Simulation summary

SCAN run on PbBrF (P4/nmm) finished: bulk modulus = 40 GPa
HSE06+D3, Reuss's bound, as under hydrostatic pressure run on A7 elemental antimony finished: bulk modulus = 48 GPa; vs experiment: bulk modulus = 38.3 GPa (measurement temperature between 1 and 300 K)
PET-OMat, Reuss's bound at 300 K, on a structure that the potential relaxed and DFT didn't run on ThO2 (Fm-3m) finished: bulk modulus = 175 GPa; vs experiment: bulk modulus = 195.3 GPa
vdW-DF-cx run on hexagonal close-packed osmium finished: bulk modulus = 430 GPa; vs experiment: bulk modulus = 373 GPa (hcp, 298 K, annealed)
MS2 run on cubic zinc(II) selenide finished: bulk modulus = 66 GPa; vs experiment: bulk modulus = 62.4 GPa
PET-OMat, Reuss's bound at 300 K, on a structure that the potential relaxed and DFT didn't run on cubic barium tin oxide (Pm-3m, No. 221) finished: bulk modulus = 126 GPa; vs experiment: bulk modulus = 145.87 GPa (cubic, ceramic, 298 K, about 95% dense, derived from measured E and G)
PBE+U run on spherocobaltite (cobalt(II) carbonate) finished: bulk modulus = 114 GPa; vs experiment: bulk modulus = 125 GPa (calcite structure, powder, 300 K, high-pressure energy-dispersive XRD)
DFT-PBE run on orthorhombic osmium diboride (Pmmn, No. 59) finished: bulk modulus = 312 GPa; vs experiment: bulk modulus = 365 GPa (X-ray diffraction under pressure)
RPBE, Reuss's bound, as under hydrostatic pressure run on YCrO4 (I41/amd) finished: bulk modulus = 107 GPa; vs experiment: bulk modulus = 136 GPa (zircon, powder, 300 K, high-pressure XRD)
DFT-PBEsol run on trinickel phosphide (Ni3P) (I-4, No. 82) finished: bulk modulus = 230 GPa; vs experiment: bulk modulus = 195 GPa (schreibersite, 298 K, isothermal, third-order Birch-Murnaghan fit, powder and single-crystal data, synchrotron XRD compression)
SCAN run on c-boron nitride finished: bulk modulus = 392 GPa; vs experiment: bulk modulus = 369 GPa (cubic)
HSEsol, Reuss's bound, as under hydrostatic pressure run on CuAs2O4 (P42/mbc) finished: bulk modulus = 28 GPa